Simulation summary

Mn2Al2BaO8 (space group No. 147) was studied in SCAN, where its total magnetic moment per atom equals 0.46 Bohr magnetons per atom.
Within GGA-PBEsol, LaScCu2Ni2 (space group P-3m1) is found to have an average volume per atom of 16.9 Å³/atom.
Co3Al2 (space group No. 166) was studied in PET-OMat-S (machine-learned potential), where its average volume per atom equals 11.8 Å³/atom.
AlRb3F6 (space group No. 139) was studied in r²SCAN, where its average volume per atom equals 18.0 Å³/atom.
Co7CdO8 (space group No. 156) was studied in MACE-MPA-0 (machine-learned potential) (remark: not the ground state), where its average volume per atom equals 12.9 Å³/atom.
Within HSE, BiCdBaNa (space group No. 216) is found to have a mass per unit volume of 5.840 g/cc, an average nearest-neighbor distance ⟨d_NN⟩ of 3.543 angstrom, a unit-cell parameter a of 8.183 angstrom and an avg. NN distance at the Cd site (8 neighbors) of 3.543 angstrom.
Na2YLaO4 (space group P2/m) was studied in OFR2, where its conduction-band effective mass equals 0.51 m_0.
WPd3Cu2 (space group P4/mmm) (-1% biaxial strain in the (001) plane) was studied in r²SCAN, where its average volume per atom equals 13.8 Å³/atom.
Au5Co (space group No. 123) was studied in GGA-PBEsol, where its unit-cell parameter a equals 2.839 angstrom, its c lattice constant equals 11.89 angstrom, its mass per unit volume equals 18.09 g/cc, its average nearest-neighbor distance ⟨d_NN⟩ equals 2.745 angstrom, its shortest bond length from Au to its first coordination sphere equals 2.652 angstrom and its longest Au–neighbour distance in the first coordination sphere equals 2.914 angstrom.
Ru8Co (space group No. 139) (on the lattice of CoNi8) was studied in HSE, where its mean density of states in a window of roughly ±0.2 eV centred on E_F equals 0.635 states/eV per atom.
Within N12, Sn3Si2 (space group R3m) (-0.8% uniaxial strain along [11-20]) is found to have an average volume per atom of 28.1 Å³/atom.
Mg2Zr2Mn (space group I4/mmm) (-3% uniaxial strain along [110], other dimensions held) was studied in r²SCAN, where its average nearest-neighbor distance ⟨d_NN⟩ equals 2.822 angstrom, its shortest bond length from Zr to its first coordination sphere equals 2.655 angstrom and its longest Zr–neighbour distance in the first coordination sphere equals 2.709 angstrom.
Zn2Ca2Sr3Ba5 (space group No. 44) was studied in r2SCAN+SOC (remark: doubtful: it includes the strain energy of another functional's geometry), where its formation energy equals -0.05 eV atom⁻¹.
B1 RbF (+2% uniaxial strain along [001]) was studied in GGA-PBEsol, where its conduction-band effective mass equals 0.47 m_0.
Within HSE, Cu2SrGeSb2 (space group No. 164) (-1% biaxial strain in the (0001) plane) (remark: doubtful) is found to have a calculated direct band gap of 0.492 eV.
Within HSE, VTaSi2As2 (space group No. 99) (+3.6% biaxial strain in the (110) plane, other dimensions held) is found to have a calculated band-gap energy of 0.00 eV.
Within r²SCAN, La2Ni4InSi3 (space group P-4m2) is found to have a calculated band-gap energy of 0.00 eV.
Mo2Ta2S7Te (space group No. 156) was studied in vdW-DF3-opt1, where its formation energy equals -1.03 eV atom⁻¹.
Ga4Cu2AsPSe4 (space group No. 21) was studied in GGA-PBEsol, where its calculated band-gap energy equals 0.00 eV.
FeCe2Ge4 (space group No. 38) (+1% uniaxial strain along [100]) was studied in r²SCAN, where its total magnetic moment per atom equals 0.29 Bohr magnetons per atom.
Within TASK, WZnN2 (space group No. 194) is found to have a harmonic average of the effective mass of holes over crystal directions of 0.607 m_0.
Within SevenNet-0 (machine-learned potential), Y3Pd2Al (space group P4/mmm) is found to have a polycrystalline shear modulus in the Voigt-Reuss-Hill approximation of 18.28 GPa, a Hill-averaged Young's modulus of 50.81 GPa, an elastic stiffness c11 of 96.99 GPa, an elastic stiffness c12 of 68.87 GPa, an elastic stiffness c13 of 65.83 GPa and an elastic stiffness c33 of 95.57 GPa.
La2Sn2O7 (space group Fd-3m) (-3% uniaxial strain along [110]) was studied in GW (G₀W₀@r2SCAN), where its calculated band-gap energy equals 4.72 eV. As measured, unstrained La2Sn2O7 (cubic, Fd-3m) has an optical gap of 3.93 eV (hydrothermal powder, 13 nm crystallites, from absorption edge, UV-vis diffuse reflectance).
Eu4Sb2O (space group No. 139) (+2.4% biaxial strain in the (001) plane) was studied in r²SCAN (remark: doubtful: the average over energy may be far from the value at the Fermi level itself, and can even change the other way), where its mean density of states in a window of roughly ±0.2 eV centred on E_F equals 0.364 states/eV per atom.
Within PET-OMAD-S (machine-learned potential), CdIn2SrCl6 (space group No. 146) (on the lattice of CaIn2CdCl6) is found to have an elastic stiffness c44 of 7.70 GPa, a ν (Hill average) of 0.433, an aggregate compressional wave velocity V_P of 3.010 km s⁻¹, a polycrystalline shear wave velocity of 1.036 km s⁻¹ and a Debye temperature derived from elastic moduli of 115.7 K.
Hg4MgS5 (space group No. 186) was studied in r2SCAN+D4 (remark: doubtful: it includes the strain energy of another functional's geometry), where its energy difference ΔE with respect to the P3m1 arrangement having 20% dissimilar-atom pairs equals 0.321 meV atom⁻¹.
LiGeBiSe3 (space group No. 156) was studied in MACE-MPA-0 (machine-learned potential), where its elastic stiffness c44 equals 10.30 GPa, its ν (Hill average) equals 0.321, its aggregate compressional wave velocity V_P equals 3.049 km s⁻¹, its polycrystalline shear wave velocity equals 1.566 km s⁻¹ and its Debye temperature derived from elastic moduli equals 180.2 K.
Within GGA-PBEsol, BiGaRbH (space group No. 156) is found to have an average volume per atom of 27.1 Å³/atom.
Ta4Li3CsO12 (space group No. 204) was studied in r²SCAN, where its conduction-band effective mass equals 0.52 m_0.
Within r²SCAN, Ac2O3 (space group P-3m1) (-1% biaxial strain in the (0001) plane) is found to have a strain energy of 2.617 meV atom⁻¹ and a direction-averaged in-plane stress σ_ip (positive for tension) of -2.202 GPa.
Within SevenNet-l3i5 (machine-learned potential), W (space group Pm-3n) (+2% uniaxial strain along [111]) is found to have an average volume per atom of 16.5 Å³/atom. As measured, unstrained W (Pm-3n) has a volume of 16.42 Å³/atom (diffraction).
Cs3OsO4 (space group I4/mmm) was studied in GGA-PBEsol, where its formation energy equals -1.38 eV atom⁻¹.